In experiments on AgIrF7 (Pnma), the volume is 15.35 Å³/atom (diffraction). AgIrF$_{7}$ (Imma) was studied in r²SCAN, where its volume equals 16.6 Å3/atom.

Experimentally, Ge (Fd-3m) has a volume of 22.64 Å³/atom (298 K, diffraction). Within r²SCAN, Ge (P$\bar{3}$m1) is found to have a volume of 23.0 Å3/atom.

Experiment gives KAl(SO4)2 (P321) a volume of 12.72 Å³/atom (diffraction). KAl(SO$_{4}$)$_{2}$ (P$\bar{3}$) was studied in r²SCAN, where its volume equals 12.8 Å3/atom.

HfV$_{2}$S$_{4}$ (C2/m) was studied in r²SCAN, where its volume equals 18.5 Å3/atom.

NaEu$_{3}$N (P6$_{3}$/mmc) was studied in r²SCAN, where its volume equals 33.4 Å3/atom.

Sc$_{3}$NbFe$_{2}$Si$_{4}$ (Cm) was studied in r²SCAN, where its volume equals 15.8 Å3/atom.

BeCO$_{3}$ (Cc) was studied in HSE06, where its volume equals 10.8 Å3/atom.

Y5O4F7 (Aem2) was studied in r2SCAN0, where its volume equals 12.9 Å3/atom.